In experiments on TiNiO3 (R-3), the saturation moment per atom is 0.446 μB (in a saturating field, 1.5 K, pulsed-field magnetisation). With BLYP, we obtain for ilmenite TiNiO3 (space group R-3) (remark: in its own antiferromagnetic order) a net moment of 0.00 μB/atom.

Experiment gives MoBr3 (phase not stated) a formation enthalpy of -284 kJ/mol, or -0.736 eV/atom (298 K). With SCAN, we obtain for MoBr3 (space group Pmmn) an energy of formation of -0.76 eV/atom.

When Ta2C (P-3m1) is measured, the formation enthalpy is -51 kcal/mol (298 K). With OFR2, we obtain for α-Ta2C an energy of formation of -0.66 eV/atom.

Calculations on α-MnMoO4 (space group C2/m) with optB88-vdW (remark: in its own antiferromagnetic order) yield a net moment of 0.00 μB/atom.

In experiments on KVO3 (Pbcm), the refractive index is 1.72 (at 589 nm, least principal value) and the size of the birefringence is 0.142. Calculations on potassium vanadium oxide (KVO3) (space group Pbcm) with HSE06+D3 (remark: of the electrons alone, at long wavelengths) yield a refractive index of 1.74 and a birefringence of 0.0798.

Experimentally, Ru2Si3 (Pbcn) has a = 10.991, b = 8.905, c = 5.495 Å (diffraction, on the paper's own axes). With rVV10, we obtain for ruthenium silicide (Ru2Si3) (space group Pbcn) a lattice constant a of 11.227 Å, a lattice constant b of 9.068 Å and a lattice constant c of 5.610 Å.

When Cr3Si (Pm-3n) is measured, the formation enthalpy is -30 kcal/mol (298 K). Calculations on chromium silicide (Cr3Si) (space group Pm-3n) with r²SCAN+rVV10 yield an energy of formation of -0.18 eV/atom.

In the lab, SnCl2 (Pnma) shows a = 7.793, b = 4.43, c = 9.207 Å (diffraction, on the paper's own axes). With r²SCANh, we obtain for cotunnite-type SnCl2 a lattice constant a of 8.081 Å, a lattice constant b of 4.279 Å and a lattice constant c of 9.746 Å.

Calculations on cesium gadolinium mercury selenide (CsGdHgSe3) (space group Cmcm) with HSE06+D3 (remark: in its own antiferromagnetic order) yield a net moment of 0.00 μB/atom.

In experiments on Al5Er3O12 (Ia-3d), a = 11.98 Å (garnet). With r2SCAN, we obtain for ErAG (Al5Er3O12) a lattice constant a of 11.932 Å.

With PBE, we obtain for L21 InTiNi2 a net moment of 0.00 μB/atom.

When AuCl3 (P21/c) is measured, the volume is 26.81 Å³/atom (diffraction). Calculations on gold chloride (AuCl3) (space group P21/c) with PBE (remark: it relaxed far from the starting structure) yield a volume of 34.3 Å³/atom.